Computed values

* 4H-tin disulfide, ultrathin sheet, 5 monolayers: HSE06@PBE computed minimum direct energy gap 2.288 eV; vs experimental value: bulk SnS2 (CdI2 type, P-3m1): smallest direct gap 2.88 eV (single crystal, forbidden direct transitions, optical absorption)
* zincblende cadmium telluride (F-43m), (110) facet, 11.5 Å thick: PBE0@PBE computed minimum direct energy gap 2.728 eV; vs experimental value: bulk CdTe (F-43m): band gap 1.5 eV (bulk)
* vacancy-ordered double perovskite rubidium hexabromostannate: r2SCAN meta-GGA computed minimum direct energy gap 1.686 eV
* w-boron nitride (P63mc): HSEsol computed minimum direct energy gap 9.831 eV; vs experimental value: BN (hexagonal layered, P63/mmc): smallest direct gap 6.36 eV (film, 300 K, photocurrent excitation spectroscopy)
* BaCd2Sb2 (P-3m1), (10-11) surface, 11.2 Å film: GGA-PBEsol computed minimum direct energy gap 0.755 eV
* SnSSe (C2/m), sheet, 3 layers: HSE06@PBE computed minimum direct energy gap 1.496 eV
* LiCuS (P63/mmc), (11-20) surface, 3.9 Å film: B3LYP computed minimum direct energy gap 3.863 eV
* GST124 (R3m): LAK computed minimum direct energy gap 0.245 eV
* CdI2-type H2ZnO2, ultrathin sheet, 4 monolayers: HSE06@PBE computed minimum direct energy gap 4.309 eV
* InGaAlN3 (P3m1): PBE+D3 computed minimum direct energy gap 0.773 eV
* InAlN2 (I-42d), (110) facet, 6.6 Å thick: HSE06 hybrid DFT computed minimum direct energy gap 2.468 eV; vs experimental value: Al0.5In0.5N (alloy, wurtzite, P63mc): optical gap 2.56 eV (film, sputtered on sapphire, degenerate n-type 10^20-10^21 cm-3, Burstein-Moss shifted)
* GaBO2S (Ima2): GGA-PBEsol computed minimum direct energy gap 2.206 eV
* barium chloride, (10-10)-cut slab, around 14 Å in thickness: HSE06@PBE computed minimum direct energy gap 6.040 eV
* Mg3ZnO4 (C2/m), (010) facet, 7.6 Å thick: HSE06+D3(BJ) computed minimum direct energy gap 2.740 eV
* InGaAlP3 (Imm2), (010) facet, 9.9 Å thick: HSE06@PBE computed minimum direct energy gap 2.131 eV
* I-copper tungsten sulfide, ultrathin sheet, 2 monolayers: rev-vdW-DF2 computed minimum direct energy gap 1.905 eV
* orthorhombic cadmium stannate, (010) facet, 15.2 Å thick: HSE06@PBE computed minimum direct energy gap 1.734 eV
* wurtzite indium nitride (P63mc), (11-20) facet, 7.1 Å thick: GGA-PBEsol computed minimum direct energy gap 0.671 eV; vs experimental value: bulk InN (P63mc): band gap 0.7 eV (photoluminescence)
* Al4C2Si, (11-20)-cut slab, about 7 Å thick, orientation given in the ordered crystal's axes, with germanium in place of the outermost silicon: r2SCAN meta-GGA computed minimum direct energy gap 0.699 eV
* Ge2Sb2Se5 (P-3m1), sheet, 2 layers: HSE06@PBE computed minimum direct energy gap 0.453 eV
* HfGeO4 (I-4m2), (100) surface, 3.9 Å film: HSE06@PBE computed minimum direct energy gap 4.922 eV
* ZrSnSSe3 (Cm): PBE+D3(BJ) computed minimum direct energy gap 0.612 eV
* KCdSb (P4/nmm), (100) facet, 11.9 Å thick: RPBE computed minimum direct energy gap 0.223 eV
* hafnium oxide, (100)-cut slab, around 9 Å in thickness: HSE06 hybrid DFT computed minimum direct energy gap 4.605 eV